Calculated properties

tetragonal perovskite strontium hafnium oxide | HSE06, on the structure from r²SCAN | optical dielectric constant ε∞ calculated with HSE06: 3.88
CdAl4As4S in R3m | HSE06, on the structure from r²SCAN | optical dielectric constant ε∞ calculated with HSE06: 7.55
Ni2InSbO6 in R3 | HSE06, on the structure from r²SCAN+U | optical dielectric constant ε∞ calculated with HSE06: 4.26
Na3LiWO5 in P-1 | HSE06, on the structure from r²SCAN | optical dielectric constant ε∞ calculated with HSE06: 3.09
BaY2(SeO3)4 in P-1 | HSE06, on the structure from r²SCANh | optical dielectric constant ε∞ calculated with HSE06: 2.91
zircon-type calcium chromate(VI) | HSE06, on the structure from r²SCAN | optical dielectric constant ε∞ calculated with HSE06: 3.26
Nb2MoO8 in P1 | HSE06, on the structure from r²SCANh | optical dielectric constant ε∞ calculated with HSE06: 4.46
K2PdS2 in Immm | HSE06, on the structure from r²SCAN+rVV10 | optical dielectric constant ε∞ calculated with HSE06: 4.96
lithium zirconium nitride (Li2ZrN2) in P-3m1 | HSE06, on the structure from r²SCAN | optical dielectric constant ε∞ calculated with HSE06: 6.34
ZnAlON in Pmc21 | HSE06, on the structure from r²SCAN+rVV10 | optical dielectric constant ε∞ calculated with HSE06: 3.96
radium difluoride (RaF2) in Fm-3m | HSE06, on the structure from r²SCAN+rVV10 | optical dielectric constant ε∞ calculated with HSE06: 2.25
calcium titanium trioxide (CaTiO3) in R-3c | HSE06, on the structure from B3LYP | optical dielectric constant ε∞ calculated with HSE06: 5.05 [measured: CaTiO3 (Pnma): electronic permittivity = 5.7 (single crystal, infrared reflectivity fit)]
YAlCO in P63mc | HSE06, on the structure from r²SCAN+rVV10 | optical dielectric constant ε∞ calculated with HSE06: 6.31
Ca2V3O8 in C2/m | HSE06, on the structure from r²SCAN+U | optical dielectric constant ε∞ calculated with HSE06: 4.33
ScGaO3 in P63cm | HSE06, on the structure from r²SCAN | optical dielectric constant ε∞ calculated with HSE06: 3.88
SrTi(AsO4)2 in C2/m | HSE06, on the structure from r²SCAN | optical dielectric constant ε∞ calculated with HSE06: 3.33
aluminium trifluoride (AlF3) in Pm-3m | HSE06, on the structure from r²SCAN | optical dielectric constant ε∞ calculated with HSE06: 1.83
BeCdSi2As4 in I-4 | HSE06, on the structure from r²SCANh | optical dielectric constant ε∞ calculated with HSE06: 10.08
CuAl3As2Se2 in P-4m2 | HSE06, on the structure from r²SCAN+rVV10 | optical dielectric constant ε∞ calculated with HSE06: 7.19
VP2O7 in P21 | HSE06, on the structure from r²SCAN+U | optical dielectric constant ε∞ calculated with HSE06: 3.34
BiCuP2Se6 in R-3 | HSE06, on the structure from r²SCAN+rVV10 | optical dielectric constant ε∞ calculated with HSE06: 8.55
Ga2BP3O12 in P63/m | HSE06, on the structure from r²SCANh | optical dielectric constant ε∞ calculated with HSE06: 2.69
BaCaGa4O8 in P-31m | HSE06, on the structure from r²SCAN | optical dielectric constant ε∞ calculated with HSE06: 3.21
MgNi4O8 in R-3m | HSE06, on the structure from r²SCAN+U | optical dielectric constant ε∞ calculated with HSE06: 6.60
RbCuO2 in Cmcm | HSE06, on the structure from r²SCAN | optical dielectric constant ε∞ calculated with HSE06: 3.43
Hf3TiO8 in P-1 | HSE06, on the structure from r²SCAN | optical dielectric constant ε∞ calculated with HSE06: 4.66
Zn2TeS in Cm | HSE06, on the structure from r²SCAN+rVV10 | optical dielectric constant ε∞ calculated with HSE06: 6.37
cadmium metaarsenate (CdAs2O6) in P-31m | HSE06, on the structure from r²SCAN | optical dielectric constant ε∞ calculated with HSE06: 3.61
Ba3GaN3 in P63/m | HSE06, on the structure from r²SCAN | optical dielectric constant ε∞ calculated with HSE06: 5.83
CaAs2O6 in P-31m | HSE06, on the structure from r²SCAN | optical dielectric constant ε∞ calculated with HSE06: 3.24
ScV2O6 in P-1 | HSE06, on the structure from r²SCAN+U | optical dielectric constant ε∞ calculated with HSE06: 5.40
CuZn2GaTe4 in I-42m | HSE06, on the structure from r²SCANh | optical dielectric constant ε∞ calculated with HSE06: 8.28